Computed values

r2SCAN+rVV10 run on monoclinic copper germanium sulfide [Cc, monoclinic] finished: V/N = 18.1 A^3/atom
r2SCAN+rVV10 run on Rb3Mg4Sb5O18 [C2], no spin finished: ΔHf = -2.06 eV per atom
r2SCAN+rVV10 run on NbON (niobium oxynitride) [P3m1, trigonal] finished: calculated E_gap = 2.38 eV [experiment: NbON (P21/c): band gap = 2.1 eV (film)]
HSE06 hybrid DFT run on Cs3As7 [R3] finished: calculated E_gap = 1.41 eV
r2SCAN meta-GGA run on Zn2RaLi2O4 [C2/m, monoclinic] finished: ΔHf = -1.97 eV per atom
r2SCAN+rVV10 run on ZrPrAs [I4/mmm, tetragonal] finished: ΔHf = -1.14 eV per atom
r2SCAN+rVV10 run on HgB2S4 [Ama2, orthorhombic] finished: mass density = 4.97 g/cc, decomposition energy ΔEd (compound minus competing phases) = 108 meV/atom, cohesive energy Ec = 3.97 eV per atom
r2SCAN meta-GGA run on PtGdSi [P-6m2, hexagonal] finished: ΔHf = -1.19 eV per atom
r2SCAN+rVV10 run on KNbBr6 [I-4] finished: ΔHf = -1.25 eV per atom
HSEsol run on CuAgCs2Br6 [Cmmm, orthorhombic] finished: calculated E_gap = 0.00 eV
DD-r2SCANH with spin-orbit coupling run on Bi2Sr4O [I4mm, tetragonal] finished: lowest direct band-to-band transition energy minus band gap in DD-r2SCANH = 0.16 eV
r2SCAN meta-GGA run on AuCoTe4 [P2/m, monoclinic] (remark: the magnetic order is undecided) finished: net magnetization = 0.01 μ_B/atom
r2SCAN+rVV10 run on Cu2ZnGeSe4 (copper zinc germanium selenide) [I-4, tetragonal] finished: mass density = 5.62 g/cc, decomposition energy ΔEd (compound minus competing phases) = 3 meV/atom, cohesive energy Ec = 3.53 eV per atom [experiment: Cu2ZnGeSe4 (tetragonal): density = 5.5 g/cm³ (experimental)]
r2SCAN+rVV10 run on Li11P2S9Cl3 [P1, triclinic] finished: ΔHf = -1.35 eV per atom
HSE06 hybrid DFT run on AgFrAt2 [I-4m2, tetragonal] finished: calculated E_gap = 2.16 eV
HSE06 hybrid DFT run on RuLiO3 [R3c, rhombohedral] finished: calculated direct gap Eg^dir = 1.81 eV